DFT results

Compound; Symmetry; System; observed; Functional; Remark; Average volume per atom [Å3/atom]
CdCu₂SiSSe₃; Cm; -1.6% strain applied along the [100] axis; -; DFT-HSE06; -; 22
AlGa₂Hf; I4/mmm; -; -; r2SCAN+SOC; -; 17
YCaC₄; Cmmm; -; -; DFT-r2SCAN; -; 15
Li2InGaSe4; I-4; at 4.5 GPa; -; PBEsol+D3(BJ); -; 22
Al₇PAs₅Sb; R3m; -; -; PET-OMat-S (machine-learned potential); -; 24
ordered In₀.₄Ga₀.₆As₀.₂P₀.₈; R3m; -; -; DFT-PBEsol; -; 23
SnLaN₂I; P2₁/m; 2 GPa; -; SevenNet-0+D3(BJ) (machine-learned potential); doubtful: it relaxed to a cell whose proportions differ from the given one's by over 8%; 22
CaPdGa6; P4/mmm; -; -; DFT (LDA); -; 18
ordered Cs₀.₅K₀.₅CdAs₀.₂₅P₀.₇₅; Cm; 0.5 GPa; -; DFT-HSE06; -; 31
Al₅Ni₂Ru₃; P4/mmm; -; -; DFT-r2SCAN; -; 13
Sc₄AsSb₂Bi; P2/m; (001) plane strained biaxially by -1.2%; -; PET-OMAD-S (machine-learned potential); -; 23
SnVO₂; R-3m; -; -; HISS; -; 13
ordered Mg₀.₂₅Cd₀.₇₅Te; P-43m; -; -; r2SCAN-L; -; 35
hexagonal diamond elemental silicon; P6₃/mmc; -; Si (Fd-3m): volume = 20.02 Å³/atom (diffraction); DFT-PBEsol; -; 20
ZrSc₂Ba₃O₉; P-3m1; (11-20) plane strained biaxially by +1.5%; -; DFT-HSE06; -; 15
SnInAu; Ima2; -; -; r2SCAN+rVV10; -; 22
SrSb₂SnO₆; R3; 4 GPa; -; WC; -; 14
Ga₄Mn; Im-3m; (001) plane strained biaxially by +2%; -; PET-OMat-S (machine-learned potential); -; 18
Sr2HfAlO6; Fm-3m; -; -; TM; -; 12
MgSr₅S₆; C2/m; -2.4% strain applied along the [010] axis; -; DFT-HSE06; -; 26
dibarium stannate; P2₁/m; -; Ba2SnO4 (I4/mmm): volume = 16.17 Å³/atom (diffraction); rigid-ion Morse (force field); -; 20
Be₂CdSTe₂; C222; -; -; DFT-HSE06; -; 21
AlNb₂C; R-3m; -; -; DFT-HSE06; -; 15
Cu₂LiGe; Fm-3m; -; volume = 12.78 Å³/atom (diffraction); DFT-HSE06; -; 13